First-principles data

r2SCAN meta-GGA gives the (101) surface plane of NaAgSn$_{2}$F$_{10}$·2H$_{2}$O [P1] a γ$_{surf}$ of 0.19 J/m2.
r2SCAN meta-GGA predicts that Fe$_{5}$Pd$_{6}$Pt$_{7}$ [Pmm2] has an atomic volume of 14.4 Å^3/atom.
r2SCAN meta-GGA gives Al$_{2}$S$_{5}$SrZn [P2$_{1}$] a density of 2.79 g cm⁻³, a ΔE vs. competing phases of 80 meV/atom and an atomisation energy per atom of 4.26 eV/atom.
r2SCAN+U predicts that BaCl$_{6}$Ni$_{2}$ [P-1] has an atomic volume of 26.3 Å^3/atom.
r2SCAN meta-GGA gives N$_{3}$TaTi [Cmcm] an atomic volume of 12.4 Å^3/atom.
HSE06 hybrid DFT gives Li4ZnBeO4 [I-42m] a theoretical E$_{gap}$ of 5.84 eV.
r2SCAN meta-GGA gives BBeNi [Pnma] a modulus of rigidity of 98 GPa and an elastic modulus (E) of 256 GPa.
r2SCAN+rVV10 gives As$_{4}$Fe$_{3}$Zn$_{3}$ [Im-3m] a density of 7.22 g cm⁻³, a ΔE vs. competing phases of 289 meV/atom, an atomisation energy per atom of 3.07 eV/atom and a Fermi-level density of states of 0.45 per eV per atom.
When InSb (F-43m) is measured, the density is 5.8 g/cm³. When InSb (zincblende, F-43m) is measured, the cohesive energy is 128 kcal/mol. r2SCAN+rVV10 predicts that InSb [Pmma] has a density of 5.50 g cm⁻³, a ΔE vs. competing phases of 243 meV/atom, an atomisation energy per atom of 2.68 eV/atom and a Fermi-level density of states of 0.15 per eV per atom.
r2SCAN+rVV10 predicts that NdPd2Sn [Pnma] (spin-restricted) (remark: 4f levels left out) has a theoretical E$_{gap}$ of 0.00 eV.
r2SCAN+rVV10 predicts that Al$_{2}$HfS$_{5}$ [I-4m2] has a theoretical minimum vertical gap between the valence and conduction bands of 0.68 eV.
r2SCAN+U gives Co$_{3}$Li$_{10}$Ni$_{7}$O$_{20}$ [C2/m] a largest local moment of 1.00 μB, a saturation magnetisation μ_0M_s of 0.00 T and a ferromagnetic stabilization energy relative to the lowest competing magnetic order of -4 meV per magnetic atom.
r2SCAN meta-GGA predicts that B$_{29}$Ba$_{5}$O$_{4}$ [P2$_{1}$/c] has a theoretical minimum vertical gap between the valence and conduction bands of 0.09 eV.
r2SCAN+rVV10 predicts that CuLiSe$_{4}$SnSr [I-4] has a net spin moment of 0.00 μB/atom.
In experiments on AgSbS2 (miargyrite, monoclinic, Cc), the band gap is 1.72 eV (powder, diffuse reflectance spectroscopy). HSE06 hybrid DFT predicts that AgSbS2 [R-3m] has a theoretical minimum vertical gap between the valence and conduction bands of 1.41 eV.
r2SCAN meta-GGA predicts that Ni2In-type GeMnNi has a net spin moment of 0.00 μB/atom.
r2SCAN meta-GGA predicts that CoCrIrPdPtZn$_{3}$ [P-4m2] has an atomic volume of 13.5 Å^3/atom.
r2SCAN meta-GGA predicts that B$_{2}$Ni$_{2}$Zn [Cmmm] has an atomic volume of 9.1 Å^3/atom.
r2SCAN meta-GGA gives FeGe$_{3}$Mn$_{3}$ [Cmcm] a formation energy from the elements of -0.09 eV/atom.
r2SCAN+U predicts that HfNi$_{3}$O$_{5}$ [Cmcm] has a largest local moment of 1.67 μB, a saturation magnetisation μ_0M_s of 0.00 T and a ferromagnetic stabilization energy relative to the lowest competing magnetic order of -65.9 meV per magnetic atom.
r2SCAN+rVV10 predicts that the (11-23) surface of Bi2Mg8Te5 [P3m1] has a γ$_{surf}$ of 0.56 J/m2.
r2SCAN+U predicts that MoO$_{5}$V$_{2}$ [C2/c] has a ferromagnetic stabilization energy relative to the lowest competing magnetic order of 11.3 meV per magnetic atom.
r2SCAN meta-GGA gives BaYCuO3 [P21/m] a density of 5.64 g cm⁻³, a ΔE vs. competing phases of 100 meV/atom and an atomisation energy per atom of 5.71 eV/atom.
r2SCAN+rVV10 predicts that FI$_{3}$N$_{2}$O$_{2}$Y$_{2}$Zr$_{2}$ [P-3m1] has a bulk modulus K of 53 GPa.